* Cu$_{4}$NbTi$_{4}$W$_{3}$ (space group #25): MACE-MPA-0 (machine-learned potential) energy relative to the I4mm order -0.693 meV/atom
* Mo3S4 (space group R-3), -0.75% uniaxial strain along [1-100]: DFT (PBEsol) volume 18.6 Å³ per atom; vs experimental value: unstrained Mo3S4 (R-3): volume = 18.99 Å³/atom (diffraction)